DFT results

Formula & Space group & Case & Method & Remark & Ionization potential [eV] & experiment \\
\hline
cesium hexaiodostannate(IV) double perovskite(111) slab & - & 13.3 Å film & DFT (PBEsol) & - & 5.62 & Cs2SnI6 (Fm-3m): ionisation energy = 5.94 eV (powder, 300 K, UPS) \\
Ge₂SbAlS₅ & P3m1 & 2D sheet, 1 layer & HSE06@PBE & doubtful & 5.05 & - \\
NaNCO & R3m & (11-20) surface, 8.6 Å film & r2SCAN+rVV10 & - & 6.37 & - \\
W₄Te₃Se₅ & - & 2D sheet & DFT (PBE) & doubtful & 4.75 & - \\
InB₂P₃(100) slab & Imm2 & 3.4 Å film & DFT (PBEsol) & - & 5.51 & - \\
PbSiCTe & R3m & 2D sheet, 2 layers & rVV10 & doubtful & 4.29 & - \\
GeSi₄C(010) slab & Cm & 3.6 Å film & DFT (PBE) & - & 5.09 & - \\
PtPdTe₄(001) slab & P2₁/c & 6.6 Å film & DFT (PBEsol) & - & 4.85 & - \\
rock-salt CsBr & Fm-3m & (001) surface, 10.8 Å film & DFT-LDA & - & 5.68 & CsBr (Pm-3m): ionisation energy = 7.29 eV (photoelectric threshold) \\
HfSnO₄(010) slab & P2₁/m & 5.2 Å film & DFT (PBEsol) & - & 6.20 & - \\
Sn₂GeSSe₅ & Cm & 2D sheet, 2 layers & r2SCAN meta-GGA & doubtful & 6.26 & - \\
GeSi₂(010) slab & Imm2 & 11.7 Å film, hydrogen-capped & HSE06@PBE & - & 4.86 & - \\